{"formula": "Na2MnO2 (1 0 0) surface", "sg": "C2/c", "xc": "r²SCAN", "remark": "on (100), next to Mn", "CH4 dissociation barrier relative to the adsorbed molecule at the r2SCAN level [eV]": 1.63, "CH4 dissociation barrier starting from the gas-phase molecule at the r2SCAN level [eV]": 1.543, "r2SCAN transition-state energy for CH4 dissociation [eV]": 1.54}
{"formula": "CeIrCd2", "sg": "Cmcm", "xc": "r²SCAN", "volume [Å^3/atom]": 21.8}
{"formula": "Sc7Co2Te2", "sg": "Imm2", "xc": "r²SCAN", "mass per unit volume [g cm⁻³]": 4.87, "formation energy ΔE_cp relative to the most competing phases [meV/atom]": 32, "E_coh per atom [eV atom⁻¹]": 4.42, "DOS at E_F [per eV per atom]": 0.66}
{"formula": "Ta5Ga3", "sg": "I4/mcm", "xc": "PBEsol", "calculated band gap [eV]": 0.00}
{"formula": "SrHgSiSe4 (1 1 0) surface", "sg": "Ama2", "xc": "r2SCAN+rVV10", "ionization energy [eV]": 5.80}
{"formula": "HfSi", "sg": "Fm-3m", "xc": "r²SCAN", "volume [Å^3/atom]": 19.1, "experimental value": "HfSi (Pnma): volume 16.97 Å³/atom (diffraction)"}
{"formula": "Sb4Te5Se (4 0 -1) surface", "sg": "Cm", "xc": "r2SCAN+rVV10", "surface energy σ [J m⁻²]": 0.30}
{"formula": "Ca24CuMg7O32", "sg": "Fmmm", "xc": "r2SCAN0", "heat of formation [eV atom⁻¹]": -3.00}
{"formula": "Si(CN2)2", "sg": "Pn-3m", "xc": "derived from HSE06, and from the study of self-trapping (r2SCAN, with the carrier's self-interaction removed), with any spin-orbit correction", "calculated conduction band minimum relative to the small hole polaron level, with any spin-orbit correction to E_g [eV]": 4.89}
{"formula": "zinc-blende gallium bismide", "xc": "r²SCAN", "total magnetic moment per atom [Bohr magnetons per atom]": 0.00}
{"formula": "TlZnPO4 (thallium zinc phosphate)", "sg": "P21", "xc": "r²SCAN", "total magnetic moment per atom [Bohr magnetons per atom]": 0.00}
{"formula": "Ca2RuZn3", "sg": "R-3m", "xc": "r²SCAN", "heat of formation [eV atom⁻¹]": -0.26}
{"formula": "ZrNb2C2 (01-15) surface", "sg": "R-3m", "xc": "the study of adsorption in HSE06 (starting from r2SCAN's structures)", "hybrid-DFT (HSE06) adsorption energy for *O [eV]": -2.776}
{"formula": "MgHg2Se3", "sg": "Imm2", "xc": "HSE06", "calculated smallest valence-to-conduction band separation at the same k-point [eV]": 0.97, "calculated E_g^SOC [eV]": 0.87}
{"formula": "TaCuSi", "sg": "Pnma", "xc": "r²SCAN", "elongation of the Wulff polyhedron": 1.03, "equilibrium morphology flatness": 1.03, "Wulff area fraction of the main facet family [%]": 39, "Wulff-shape surface energy Σγ_hkl A_hkl/ΣA_hkl [J m⁻²]": 2.143, "formation energy at a particle size of 5 nm [eV atom⁻¹]": -0.184, "sphericity Ψ of the equilibrium particle shape": 0.94}
{"formula": "spinel cobalt rhodium oxide", "xc": "r²SCAN", "volume [Å^3/atom]": 11.0}